Computed values

| formula | space group | case | functional | average volume per atom [Å³ per atom] | experiment |
|---|---|---|---|---|---|
| InVO₄-V | - | - | DFT-r2SCAN | 11.0 | InVO4 (Cmcm): volume = 13.53 Å³/atom (diffraction) |
| O1 Sc1 Ti1 | #129 | - | DFT-r2SCAN | 13.3 | - |
| TiTc2 | Cmmm | - | DFT-r2SCAN | 14.6 | - |
| CaPd2O5 | Pbam | - | DFT-r2SCAN | 11.4 | - |
| H4 I5 In4 N1 | #81 | - | DFT-r2SCAN | 28.0 | - |
| Ta13ZnC14 | R-3 | - | DFT-r2SCAN | 11.1 | - |
| Co3 Cu1 Fe2 Ni1 Te1 | #166 | - | DFT-r2SCAN | 14.1 | - |
| Bi1 La1 O3 | #12 | - | r2SCAN+U | 17.9 | - |
| Ir22 Nb7 Zn7 | #12 | - | DFT-r2SCAN | 14.7 | - |
| Rh4 Sb1 Sc3 Te3 Zr1 | #215 | - | DFT-r2SCAN | 20.7 | - |
| O4 Tl3 V1 | #44 | - | DFT-r2SCAN | 19.7 | - |
| B24 Ba70 K3 O72 P23 | #164 | NSP calculation | DFT-r2SCAN | 22.6 | - |